Calculated properties

trigonal Pb<sub>2</sub>SnSeTe<sub>2</sub> (P-3m1), -1.2% [11-20] uniaxial strain | r2SCAN | ΔE vs. the undeformed cell: 0.814 meV/atom | uniaxial stress (tension positive): -0.658 GPa
monoclinic In<sub>2</sub>Sc<sub>5</sub>N<sub>7</sub> (C2/m), C2/m ordering, 48% unlike pairs | PBE | formation enthalpy: -1.22 eV/atom
akimotoite (MgSiO3) (R-3), +1.5% biaxial strain in the (0001) plane | PBE | ΔE vs. the undeformed cell: 6.522 meV/atom | direction-averaged in-plane stress σ<sub>ip</sub> (positive for tension): 7.529 GPa
monoclinic NbAs<sub>2</sub> (niobium diarsenide) (C2/m) | r2SCAN | cell parameter a: 9.372 angstrom | b-axis length: 3.414 angstrom | lattice parameter c: 7.837 angstrom | density ρ: 7.386 g cm⁻³ | avg. NN distance r<sub>NN</sub>: 2.609 angstrom | conventional unit-cell parameter β: 119.5 ° [lab value: a = 9.354, b = 3.381, c = 7.799 Å (on the paper's own axes), density = 7.41 g/cm³ (monoclinic)]
AlN (aluminum nitride), +1% biaxial (0001) strain at constant perpendicular cell length | r²SCAN+D3(BJ) | ΔE vs. the undeformed cell: 3.199 meV/atom | direction-averaged in-plane stress σ<sub>ip</sub> (positive for tension): 5.352 GPa
tetragonal Hf<sub>2</sub>GeSiO<sub>8</sub> (I-4) | LDA | density ρ: 8.307 g cm⁻³ | avg. NN distance r<sub>NN</sub>: 1.783 angstrom | cell parameter a: 4.760 angstrom
monoclinic W<sub>2</sub>HfN<sub>3</sub> (P2/m), external pressure of 5 GPa | PBE | density of states within about 0.4 eV of the Fermi energy: 0.525 states/eV per atom
trigonal Zr<sub>2</sub>HfO<sub>6</sub> (P-3m1), external pressure of 2 GPa | GLLB-SC (remark: doubtful) | CBM effective mass: 1.18 m_e
LaIrGe3 (I4mm), on the lattice of LaIrSi3 | PBE | avg. NN distance r<sub>NN</sub>: 2.539 angstrom | avg. 1NN shell distance (Ge site): 2.535 angstrom
monoclinic Ge<sub>3</sub>Si<sub>3</sub>N<sub>8</sub> (C2), +2.4% [001] uniaxial strain | mBJ | calculated minimum vertical band gap: 4.086 eV
rhombohedral AlGa<sub>4</sub>P<sub>2</sub>As<sub>3</sub> (R3m) | PBEsol | calculated E<sub>gap</sub>: 0.87 eV
tetragonal GeSiO<sub>4</sub> (P-42<sub>1</sub>m), +0.5% [001] uniaxial strain | PBEsol | ΔE vs. the undeformed cell: 0.303 meV/atom | uniaxial stress (tension positive): 2.505 GPa
tetragonal Co<sub>4</sub>Fe (I4/mmm) | PBEsol | cell parameter a: 2.452 angstrom | lattice parameter c: 17.54 angstrom | density ρ: 9.182 g cm⁻³ | avg. NN distance r<sub>NN</sub>: 2.425 angstrom | minimum first-shell coordination distance d<sub>min</sub> of Co: 2.419 angstrom | d<sub>max</sub> from Co to its first coordination shell: 2.511 angstrom
orthorhombic MoW<sub>3</sub>O<sub>12</sub> (Pmm2), -1.5% [010] uniaxial strain | PBEsol | calculated E<sub>gap</sub>: 0.34 eV
Mo2Ti3N5 (I4/mmm) | MACE-MPA-0 (machine-learned potential) | volume per atom: 9.8 Å³ per atom
monoclinic Sn<sub>3</sub>GeO<sub>8</sub> (C2/m), -4.5% [100] uniaxial strain | PBE | calculated E<sub>gap</sub>: 0.83 eV
monoclinic PtP<sub>2</sub>SnSe<sub>6</sub> (C2), -1% [001] uniaxial strain | HSE06@PBE | calculated E<sub>gap</sub>: 1.05 eV
cubic cuprous selenide (Fm-3m) | PW91 | longitudinal sound velocity v<sub>l</sub> (polycrystalline): 3.949 km/s | speed of sound (shear waves, polycrystal): 1.099 km/s | elastic Debye temperature θ<sub>D</sub>: 145.3 K [lab value: Debye temperature = 235 K (α)]
CoCuAl2 (Cmme), +1.5% biaxial strain in the (001) plane | EAM (force field) (remark: doubtful: it relaxed to a cell whose proportions differ from the given one's by over 8%) | ΔE vs. the undeformed cell: 3.156 meV/atom | direction-averaged in-plane stress σ<sub>ip</sub> (positive for tension): 2.421 GPa
tetragonal HgIn<sub>2</sub>S<sub>4</sub> (mercury indium sulfide) (P-42m) | PET-OMAD-S+D3(BJ) (machine-learned potential) | volume per atom: 24.1 Å³ per atom [lab value: HgIn2S4 (Fd-3m): volume = 22.57 Å³/atom (diffraction)]
orthorhombic Pt<sub>2</sub>FeMn (Pmmm) | MACE-MPA-0 (machine-learned potential) | volume per atom: 14.4 Å³ per atom
α-alane (AlH<sub>3</sub>) | GW (G0W0 from PBE) | calculated minimum vertical band gap: 4.730 eV [lab value: optical gap = 3.72 eV (powder, UV-vis diffuse reflectance absorption edge)]
NaSi2N3 (Cmc21), +2.25% shear strain between [100] and [001] | LDA | calculated E<sub>gap</sub>: 4.49 eV
monoclinic InAgSTe (C2), C2 configuration | MACE-MPA-0+D3(BJ) (machine-learned potential) | bulk modulus B<sub>0</sub>: 43 GPa
HfZrTiN3 (C2/m) | PBE (remark: doubtful: it includes the strain energy of another functional's geometry) | formation enthalpy: -1.69 eV/atom
MoSnSe<sub>3</sub>Te, 2D form | HSE03 (remark: doubtful: this k-mesh is coarse for a metal) | work function: 5.56 eV
orthorhombic Nb<sub>2</sub>Pd<sub>3</sub>Se<sub>8</sub> (Pbam), biaxially strained by -3.6% in the (010) plane | PBE0 | calculated E<sub>gap</sub>: 1.38 eV
rhombohedral TiPtN<sub>2</sub> (R-3m) | r2SCAN | volume per atom: 10.5 Å³ per atom
marcasite-type ruthenium diarsenide (Pnnm) | r2SCAN | volume per atom: 16.9 Å³ per atom [lab value: volume = 16.61 Å³/atom (diffraction)]
tetragonal AlFe<sub>2</sub>Mn (I4/mmm), biaxially strained by +0.75% in the (100) plane | SevenNet-l3i5 (machine-learned potential) | highest zone-center phonon frequency of the computed cell: 401.9 cm⁻¹ | ΔE vs. the undeformed cell: 1.298 meV/atom | direction-averaged in-plane stress σ<sub>ip</sub> (positive for tension): 2.383 GPa
baddeleyite (zirconium dioxide), biaxially strained by -1.5% in the (001) plane | PET-MAD-S 1.6+D3(BJ) (machine-learned potential) | ΔE vs. the undeformed cell: 6.586 meV/atom | direction-averaged in-plane stress σ<sub>ip</sub> (positive for tension): -6.046 GPa
trigonal AlGa<sub>2</sub>InSe<sub>4</sub> (P3m1), biaxially strained by +2% in the (0001) plane | PBE+D3(BJ) | cell parameter a: 3.896 angstrom | lattice parameter c: 32.07 angstrom | density ρ: 4.703 g cm⁻³ | avg. NN distance r<sub>NN</sub>: 2.529 angstrom | minimum first-shell coordination distance d<sub>min</sub> of In: 2.623 angstrom | d<sub>max</sub> from In to its first coordination shell: 2.659 angstrom